Computed values

When AsKTe$_2$ [R3m, rhombohedral] is calculated with PET-MAD-S 1.6+D3(BJ) (machine-learned potential), the elastic constant C$_{44}$ is 20.58 GPa, the isotropic Poisson ratio (VRH) is 0.277, the longitudinal wave speed c$_L$ in a polycrystal is 3.396 km s⁻¹, the transverse wave speed c$_T$ in a polycrystalline solid is 1.885 km s⁻¹ and the elastic Debye temperature θ$_D$ is 197.8 K. We ran LDA on AlIn3NPAs2 [Amm2] and found that its density of states within about 0.4 eV of the Fermi energy is 0.170 states/eV per atom. When WMo3S6Te2 [P3m1] (+1.2% biaxial strain in the (0001) plane) is calculated with r²SCAN+rVV10 (remark: without LO-TO splitting), the top zone-centre optical mode is 452 1/cm. When GaNiO$_3$ [P6$_3$/mmc, hexagonal] is calculated with PBEsol, the unit-cell edge length a is 3.133 Å, the c lattice constant is 11.59 Å, the crystal density is 5.945 g/cm³ and the average nearest-neighbor distance is 1.928 Å. When CaNiRh [Imma, orthorhombic] is calculated with PET-OMat-S (machine-learned potential), the B$_0$ is 106 GPa. When A15 GeMo$_3$ is calculated with PBEsol, the density of states within about 0.4 eV of the Fermi energy is 0.505 states/eV per atom, the modulus of rigidity (Hill average) is 128.0 GPa, the isotropic Young's modulus in the Voigt–Reuss–Hill (VRH) scheme is 329.4 GPa, the elastic constant C$_{11}$ is 470.0 GPa, the elastic constant C$_{12}$ is 152.0 GPa and the elastic constant C$_{44}$ is 110.6 GPa. When β-GaS [P63/mmc] is calculated with PET-OMat-S+D3(BJ) (machine-learned potential), the V/N is 21.3 A^3/atom. Experiment gives GaS (P63/mmc) a volume of 21.57 Å³/atom (diffraction). When AgMgO$_6$SSe [Cm, monoclinic] is calculated with rMS-RPBEl, the V/N is 15.3 A^3/atom.